First-principles data

We ran HSE06+D3(BJ) on trigonal HfS2 (P-3m1) (lattice fixed to that of PtS2) and found that its calculated minimum direct band gap is 1.884 eV.
When orthorhombic Ca2SnO4 (Pbam) (biaxially strained by -1.5% in the (001) plane) is calculated with DFT-HSE06, the calculated minimum direct band gap is 4.626 eV, the energy difference ΔE with respect to the unstrained lattice is 5.353 meV/atom and the mean in-plane stress (negative in compression) is -4.161 GPa. Experiment gives unstrained Ca2SnO4 (Pbam) a band gap of 5.05 eV.
We ran MACE-MPA-0 (machine-learned potential) on orthorhombic Co3NiCu2 (Amm2) and found that its minimum optical phonon frequency ω_min at the Γ point (imaginary modes negative) is 144.7 cm^-1.
We ran PET-OMat-S (machine-learned potential) on tetragonal Pd9CuSn2 (P4/mmm) (uniaxial strain ∥ [110]: -2%) and found that its average volume per atom is 16 Å³/atom.
We ran PET-MAD-S 1.6 (machine-learned potential) on AgCuBi (I4/mmm) and found that its Voigt–Reuss–Hill shear modulus is 18.38 GPa, its Young's modulus (Voigt–Reuss–Hill average) is 50.87 GPa, its single-crystal elastic constant C11 is 101.1 GPa, its single-crystal elastic constant C12 is 52.93 GPa, its single-crystal elastic constant C13 is 60.62 GPa and its single-crystal elastic constant C33 is 109.1 GPa.
We ran PET-OMAD-S (machine-learned potential) on hexagonal MgCdCu3Sn (P6_3mc) and found that its E_form is -0.1 eV/atom.
When tetragonal EuNiGe3 (I4mm) is calculated with PET-OMat-S (machine-learned potential), the E_form is -0.5 eV/atom.
When orthorhombic MnPb4 (Fmmm) is calculated with DFT-r2SCAN (remark: not the ground state), the electronic density of states near the Fermi level (within about 0.4 eV) is 0.580 states/eV per atom and the maximum local spin moment is 3.932 Bohr magnetons.
When rhombohedral LiCuPb2Cl6 (R3) is calculated with DFT-r2SCAN, the electron effective mass m* is 1.06 mₑ.
We ran DFT-PBEsol on orthorhombic Au2SnSe2Te (Cmc2_1) (at 0.5 gigapascals) and found that its unit cell dimension a is 12.66 angstrom, its lattice parameter b is 7.389 angstrom, its c is 7.128 angstrom, its crystal density is 7.949 g/cm3, its ⟨dNN⟩ is 2.552 angstrom and its mean distance between the gold site and the 4 closest atoms is 2.618 angstrom.
When tetragonal Mn5SeTe4 (I-4m2) is calculated with MACE-MPA-0 (machine-learned potential) (remark: not the ground state), the single-crystal elastic constant C44 is 17.09 GPa, the isotropic Poisson ratio (VRH) is 0.351, the vL (polycrystal) is 3.502 km s⁻¹, the polycrystalline shear wave velocity is 1.679 km s⁻¹ and the Debye temperature (elastic) is 177.7 K.
When trigonal MgPb3Sn2S6 (P3m1) is calculated with PET-OMat-S (machine-learned potential), the E_form is -0.6 eV/atom.
We ran rVV10 on triclinic C7H7NO3S (P-1) (remark: doubtful) and found that its electron effective mass m* is 2.72 mₑ.
When rhombohedral NbSn2S3Se3 (R3) (at 6 gigapascals) is calculated with DFT-r2SCAN (remark: doubtful: the average over energy may be far from the value at the Fermi level itself, and can even change the other way), the electronic density of states near the Fermi level (within about 0.2 eV) is 0.224 states/eV per atom.
When trigonal GaAl2As3 (P3m1) is calculated with PET-OMat-S (machine-learned potential), the E_form is -0.4 eV/atom.
We ran rev-vdW-DF2 on HgO (P3221) (remark: doubtful) and found that its unit cell dimension a is 3.624 angstrom, its c is 8.780 angstrom and its ⟨dNN⟩ is 2.080 angstrom. Experiment gives HgO (P3221) a = 3.577, c = 8.681 Å (diffraction).